First-principles data

1. monoclinic BeSe4Zn3 in Pm: HSE06 calculated band gap Eg 2.93 eV
2. trigonal Te in P3121, +1% uniaxial strain along [0001]: HSE06 calculated band gap Eg 0.90 eV; vs lab value: unstrained Te (P3121): band gap 0.33 eV
3. cubic O3RaTi in Pm-3m: DD-r2SCANH calculated band gap Eg 3.28 eV
4. orthorhombic AsGa2InN2 in Imm2, -0.75% biaxial strain in the (001) plane: LDA calculated band gap Eg 0.00 eV
5. tetragonal SnTi3Zn2 in P4/mmm: HSE06 calculated band gap Eg 0.00 eV
6. rhombohedral BaLa2Ni in R3m: rev-vdW-DF2 calculated band gap Eg 0.00 eV
7. hexagonal SeZn, +5.4% shear strain between [11-20] and [1-100]: r2SCANh calculated band gap Eg 2.39 eV; vs lab value: unstrained SeZn (wurtzite, P63mc): band gap 2.8 eV (0 K, direct)
8. rhombohedral NbO12Y6 in R-3: HSE06 calculated band gap Eg 0.00 eV
9. trigonal CSi6Sn in P3m1, at 5 GPa: HSE06 calculated band gap Eg 0.00 eV
10. rhombohedral Pb7S3Se4 in R3m: PBEsol0 calculated band gap Eg 1.09 eV
11. Cu2STe in I-42d: N12-SX calculated band gap Eg 0.00 eV
12. trigonal CNNb2 in P3m1: HSE06 calculated band gap Eg 0.00 eV
13. In3Ga2N4As in R3m, +2.25% uniaxial strain along [0001], other dimensions held: HSE06 calculated band gap Eg 0.00 eV
14. Ga2AlN3 in C2221: MGGAC calculated band gap Eg 3.35 eV; vs lab value: Ga2AlN3 (alloy, P63mc): band gap 4.09 eV (film, photoluminescence peak)
15. BaAu2HfSe3S in P1, on the lattice of BaAg2HfSe3S: HSE06 calculated band gap Eg 1.24 eV
16. cubic Cr3Ge in Pm-3m: PBEsol calculated band gap Eg 0.00 eV; vs lab value: Cr3Ge (A15, Pm-3n): band gap 0 eV (a metal, no gap)
17. trigonal Al5GaP5Sb in P3m1, on the lattice of GaAl5As5Sb: HISS calculated band gap Eg 0.93 eV
18. tetragonal Mg4O5V in I4/m: WC (remark: not the ground state) calculated band gap Eg 0.42 eV
19. tetragonal AgZn in P4/nmm: WC calculated band gap Eg 0.00 eV; vs lab value: AgZn (phase not stated): band gap 0 eV (metallic, no gap)
20. rhombohedral B2O6PtSr in R-3, +3% biaxial strain in the (11-20) plane: r²SCAN calculated band gap Eg 2.56 eV
21. tetragonal As2BaCrNi in I-4m2, at 4 GPa: LAK (remark: doubtful) calculated band gap Eg 0.00 eV
22. orthorhombic BeSe3Te2Zn4 in Imm2: PBEsol calculated band gap Eg 1.20 eV
23. InGaSTe in Pm, -1% biaxial strain in the (001) plane: AM05 calculated band gap Eg 0.67 eV
24. tetragonal AsGaS4 in I-4, at 3 GPa: HSE06 calculated band gap Eg 2.50 eV